First-principles data

Task: estimate the AM05 result for La2Ti2HfZrPt4 [C222].
Answer: atomic volume 21.4 A^3/atom

Task: estimate the PET-OMAD-S+D3(BJ) (machine-learned potential) result for LiYBr4 [P2/m] (+2% uniaxial strain along [010]).
Answer: atomic volume 27.0 A^3/atom

Q: What does HSE give for Zn2InSb2 [I4/mmm]?
A: The atomic volume is 25.5 A^3/atom.

Q: What does HSE12s give for NbMn<sub>8</sub>Co<sub>3</sub> [P3m1] (remark: doubtful: the cell isn't fully relaxed)?
A: The atomic volume is 16.9 A^3/atom.

Task: estimate the mBEEF result for Nb2TaAl [P4/mmm].
Answer: atomic volume 17.0 A^3/atom

Q: What does PET-MAD-S 1.6 (machine-learned potential) give for Ga<sub>2</sub>YB<sub>2</sub>N<sub>5</sub> [R3m]?
A: The atomic volume is 10.3 A^3/atom.

Q: What does GGA-PBEsol give for Sn2Zn4SSe5 [Cm]?
A: The atomic volume is 24.9 A^3/atom.

Q: What does MACE-MPA-0 (machine-learned potential) give for Mg<sub>2</sub>LaSmCu<sub>4</sub> [P-6m2] (uniaxial strain ∥ [0001]: -1%)?
A: The atomic volume is 20.5 A^3/atom.

Task: estimate the rVV10 result for NiSe2 [P63/mmc].
Answer: atomic volume 19.9 A^3/atom
In the lab, NiSe2 (Pa-3) shows a volume of 17.67 Å³/atom (diffraction).

Task: estimate the GGA-PBEsol result for In3Al2As4Sb [R3m].
Answer: atomic volume 27.3 A^3/atom

Q: What does PET-OMat-S (machine-learned potential) give for AgF<sub>2</sub>H [R-3m] (8 GPa)?
A: The atomic volume is 10.9 A^3/atom.

Q: What does r²SCAN give for SrCaAu2In2 [P-3m1]?
A: The atomic volume is 25.8 A^3/atom.

Q: What does r²SCAN give for K2CdSnI6 [R3]?
A: The atomic volume is 42.9 A^3/atom.

Task: estimate the r²SCAN result for Ta<sub>7</sub>Ni [Im-3m] (+2.25% (110) biaxial strain).
Answer: atomic volume 17.4 A^3/atom

Task: estimate the HSE result for BaPdO3 [P63/mmc].
Answer: atomic volume 14.8 A^3/atom

Task: estimate the MACE-MPA-0 (machine-learned potential) result for ScNiCr<sub>2</sub>O<sub>6</sub> [R3] (uniaxial strain ∥ [11-20]: -3.6%).
Answer: atomic volume 10.3 A^3/atom

Task: estimate the AM05 result for ScLiO2 [P63/mmc].
Answer: atomic volume 12.5 A^3/atom

Q: What does GGA-PBEsol give for RbTe [P-62m] (0.5 GPa)?
A: The atomic volume is 44.2 A^3/atom.

Q: What does r²SCAN give for CrIr3 [Pm-3m] (-0.75% uniaxial strain along [111])?
A: The atomic volume is 13.7 A^3/atom.

Task: estimate the MACE-MPA-0 (machine-learned potential) result for Lu<sub>2</sub>Cu<sub>2</sub>SrPbSe<sub>6</sub> [Amm2].
Answer: atomic volume 24.0 A^3/atom

Q: What does GGA-PBEsol give for ordered Tl<sub>2</sub>Si<sub>0.5</sub>Ge<sub>0.5</sub>S<sub>5</sub> [P1]?
A: The atomic volume is 27.9 A^3/atom.

Q: What does SevenNet-l3i5 (machine-learned potential) give for Mn<sub>23</sub>B<sub>6</sub> [Fm-3m] (1.5 GPa)?
A: The atomic volume is 9.9 A^3/atom.

Q: What does GFN1-xTB (tight binding) give for GeSi<sub>5</sub> [R32]?
A: The atomic volume is 22.4 A^3/atom.

Q: What does r²SCAN give for La<sub>2</sub>Pd [Pnma]?
A: The atomic volume is 29.3 A^3/atom.